Calculated properties

| crystal | space group | functional | V/N [Å3/atom] | measured |
|---|---|---|---|---|
| ScNi4B | P6/mmm, No. 191 | DFT-r2SCAN | 11 | - |
| Ga2Si4O11 | P1, No. 1 | DFT-r2SCAN | 14 | - |
| CsNa2 | Imma, No. 74 | DFT-r2SCAN | 62 | - |
| Ta4CoGe | I422 | DFT-r2SCAN | 16 | - |
| Al2O2(C4O4) | C2/m | r2SCAN+rVV10 | 11 | - |
| K2SO3 | P-3m1 | r2SCAN+rVV10 | 17 | - |
| CoS | P4/nmm, No. 129 | DFT-PBEsol | 15 | CoS (P63/mmc): volume 12.66 Å³/atom (diffraction) |
| Ba2Ni2S | R-3m, No. 166 | r2SCAN+rVV10 | 25 | - |
| LiAgIn2 | Fm-3m, No. 225 | DFT-r2SCAN | 20 | - |
| Si2(CN2)N2 | Aea2, No. 41 | DFT-r2SCAN | 13 | - |
| Ni3PbN | Pm-3m, No. 221 | DFT-r2SCAN | 12 | - |
| joséite-B (Bi4Te2S) | - | rev-vdW-DF2 | 32 | - |
| CuAsTe | Pnma, No. 62 | r2SCAN+rVV10 | 24 | - |
| LaAgSb2 | P4/nmm, No. 129 | DFT-PBEsol | 26 | - |
| Ba3Mg3CuHg2 | P-62m, No. 189 | DFT-PBEsol | 30 | - |
| YCuOS | P4/nmm | r2SCAN+rVV10 | 15 | - |
| Ti3In | Pm-3n, No. 223 | DFT-PBEsol | 17 | - |
| BiO2 | Fm-3m, No. 225 | DFT-r2SCAN | 13 | BiO2 (P21/m): volume 23.80 Å³/atom (298 K, diffraction) |
| CsAlF4 | I4_1/a, No. 88 | DFT-r2SCAN | 20 | CsAlF4 (P-62m): volume 16.12 Å³/atom (diffraction) |
| YSe2 | P4/nmm, No. 129 | DFT-r2SCAN | 23 | - |
| CaYO(BO3) | Pnma, No. 62 | DFT-r2SCAN | 13 | - |
| AcSbTe3Se | P4/nmm, No. 129 | r2SCAN+rVV10 | 31 | - |
| Li7NBr4 | Imm2, No. 44 | DFT-r2SCAN | 19 | - |
| BeB2Se4 | I-4, No. 82 | DFT-r2SCAN | 17 | - |